Calculated properties

- Mg₂CdZnS₄ (Cm), Cm order: PBEsol (remark: doubtful: it relaxed to a cell whose proportions differ from the given one's by over 8%) formation energy from the elements -1.1 eV/atom
- RbLiCrO₄ (P31c): PBEsol formation energy from the elements -2.1 eV/atom
- Ag₆Cu (C2/m): PBEsol formation energy from the elements 0.0 eV/atom
- Li₂HgBr₄ (Ama2): mBEEF (remark: doubtful: it includes the strain energy of another functional's geometry) formation energy from the elements -1.3 eV/atom
- Pt₄Ag₂InGa (P4/mmm): BEEF-vdW formation energy from the elements -0.3 eV/atom
- Hf₂ZrNbO₈ (P4̄2m): LAK formation energy from the elements -3.5 eV/atom
- SrV₂O₆ (P3̄1m): TM formation energy from the elements -2.6 eV/atom
- C₂H₆Zn (P2₁/c): HSE06 (remark: doubtful: it includes the strain energy of another functional's geometry) formation energy from the elements -0.1 eV/atom
- Ni2SnBi (P3m1): r2SCAN formation energy from the elements -0.1 eV/atom
- Cs3RbOI2 (Immm): AM05 formation energy from the elements -1.6 eV/atom
- H₄GeNCl₃ (R3): LDA (remark: doubtful: it includes the strain energy of another functional's geometry) formation energy from the elements -0.9 eV/atom
- Co4PtPd2Ni3 (P4mm): MACE-MPA-0 (machine-learned potential) formation energy from the elements 0.0 eV/atom
- YOCl (Pmmn): rev-vdW-DF2 formation energy from the elements -3.3 eV/atom; vs measured: YOCl (P4/nmm): formation enthalpy = -1005 kJ/mol (powder, 298 K, solution calorimetry in 4 N HCl)
- FeCo3Si2 (C2/m), C2/m order with 41% unlike pairs: PBEsol formation energy from the elements -0.4 eV/atom
- V₂MoTiN₄ (P6̄m2): PBEsol formation energy from the elements -1.2 eV/atom
- Nb₂Ti₄Mo₃ (P3̄m1): SevenNet-0 (machine-learned potential) (remark: doubtful: it relaxed to a cell whose proportions differ from the given one's by over 8%) formation energy from the elements -0.2 eV/atom